Simulation summary

TiFe₃Bi₃CaO₁₂ (No. 146) was studied in r²SCAN, where its largest single-site spin moment (m_max) equals 4.018 μB. Within rVV10, ErSeBr (No. 59) (on the lattice of ErSeI) is found to have a largest single-site spin moment (m_max) of 2.780 μB. VS₃ (No. 2) (+1.5% shear strain between [100] and [010]) was studied in r²SCAN+D3(BJ), where its largest single-site spin moment (m_max) equals 1.127 μB, its energy relative to the unstrained structure equals 0.400 meV atom⁻¹ and its stress in shear equals 0.486 GPa. Cs2FeF5 (P4/mmm) (on the lattice of Rb2FeF5) was studied in HSE06, where its largest single-site spin moment (m_max) equals 4.308 μB. In the lab, unstrained MnSO4 (Cmcm) shows an ordered moment of 4.8 μB (for Mn, 4.2 K, neutron powder diffraction). Within PBEsol+U, MnSO4 (Cmcm) (-1.2% biaxial strain in the (001) plane) is found to have a largest single-site spin moment (m_max) of 4.700 μB. AgV₂O₆ (No. 2) (at 8 GPa) was studied in PBEsol+U, where its largest single-site spin moment (m_max) equals 0.001 μB. CuZnGa₂In₂O₈ (No. 6) (+1% uniaxial strain along [010]) was studied in HSE06, where its largest single-site spin moment (m_max) equals 0.773 μB. SrCaNi4F12 (C2/m) (+1% biaxial strain in the (001) plane) was studied in r²SCAN, where its largest single-site spin moment (m_max) equals 1.757 μB, its energy relative to the unstrained structure equals 0.570 meV atom⁻¹ and its ⟨σ∥⟩ (tension positive) equals 0.966 GPa. Within rVV10, alpha-O (No. 12) (-4.5% biaxial strain in the (100) plane) is found to have a largest single-site spin moment (m_max) of 0.645 μB, an energy relative to the unstrained structure of 2.289 meV atom⁻¹ and a ⟨σ∥⟩ (tension positive) of -0.548 GPa. Within PBEsol, MnZrSrBaO₆ (No. 216) (spins up-up-down) is found to have a largest single-site spin moment (m_max) of 2.327 μB and an energy relative to the ferromagnetically initialized state of -34.94 meV per Mn atom. KCdCrBr6 (P312) (+1% biaxial strain in the (0001) plane) was studied in LDA, where its largest single-site spin moment (m_max) equals 2.743 μB. Chevrel-phase Mo₆NpSe₈ was studied in HSE06, where its largest single-site spin moment (m_max) equals 3.321 μB. Within PBEsol+U, stannite-type InMn₂CuSe₄ is found to have a largest single-site spin moment (m_max) of 4.509 μB. V₂MnBaK₂O₈ (No. 164) (+2% biaxial strain in the (11-20) plane) was studied in PBEsol+U, where its largest single-site spin moment (m_max) equals 4.594 μB. CoGe₂F₆ (No. 2) (on the lattice of CrGe2F6) was studied in HSE06, where its largest single-site spin moment (m_max) equals 2.792 μB. ErRbS₂ (No. 166) was studied in PBEsol, where its largest single-site spin moment (m_max) equals 2.708 μB. NbCr₃Ag₂S₈ (No. 166) (spins parallel) was studied in LDA, where its largest single-site spin moment (m_max) equals 2.473 μB. C₁₂H₁₀CuN₁₂ (No. 2) was studied in AK13, where its largest single-site spin moment (m_max) equals 0.660 μB. MnTl₂SiTe₄ (No. 121) was studied in rSCAN, where its largest single-site spin moment (m_max) equals 4.274 μB. VKS₂O₈ (No. 12) was studied in sX-LDA, where its largest single-site spin moment (m_max) equals 1.929 μB. VTiO₄ (No. 26) (on the lattice of NbVO4) was studied in r²SCAN, where its largest single-site spin moment (m_max) equals 0.854 μB. GaFeI₆ (No. 8) was studied in mTASK, where its largest single-site spin moment (m_max) equals 3.942 μB. Within HSE06, Cr₃As₂O₈ (No. 2) (on the lattice of Cu3As2O8) (remark: doubtful: two programs disagree under PBEsol) is found to have a largest single-site spin moment (m_max) of 3.273 μB. When Mn3N2 (I4/mmm) is measured, the ordered moment is 3.4 μB (for Mn, 11 K, neutron powder diffraction). eta-Mn3N2 (I4/mmm) (spins ferromagnetic) was studied in HSE06, where its largest single-site spin moment (m_max) equals 3.863 μB. C6H8Cl6Cu2N4 (P-1) (-1.6% biaxial strain in the (001) plane) was studied in r²SCAN+D3(BJ) (remark: not the ground state), where its largest single-site spin moment (m_max) equals 0.580 μB, its energy relative to the unstrained structure equals 0.902 meV atom⁻¹ and its ⟨σ∥⟩ (tension positive) equals -0.733 GPa. C12H24MnN6O2S4 (P21/c) (at 4 GPa) was studied in PBEsol+SOC, where its largest single-site spin moment (m_max) equals 4.327 μB and its maximum absolute local orbital moment equals 0.002 μB. Within TPSSh, H8Mn3P2O12 (P21/c) (remark: not the ground state) is found to have a largest single-site spin moment (m_max) of 4.611 μB. Within LDA, In₂MoNaF₆ (No. 123) (P4/mmm order with 67% unlike pairs) is found to have a largest single-site spin moment (m_max) of 2.332 μB. CsVSe2 (C2/c) (spins alternating (010) planes) was studied in HSE06 (remark: doubtful: a missing or small moment may come from starting with too little spin, or none), where its largest single-site spin moment (m_max) equals 0.000 μB. Ag₃MnSe₄ (No. 121) (spins alternating (001) planes) was studied in EV93, where its largest single-site spin moment (m_max) equals 2.583 μB. Within HISS, ludlockite Fe₄PbAs₁₀O₂₂ (+1% biaxial strain in the (001) plane, other dimensions held) (remark: not the ground state) is found to have a largest single-site spin moment (m_max) of 4.276 μB. Within PBEsol, Cs2MnCl5Br (I4mm) (spins parallel) is found to have a largest single-site spin moment (m_max) of 2.856 μB.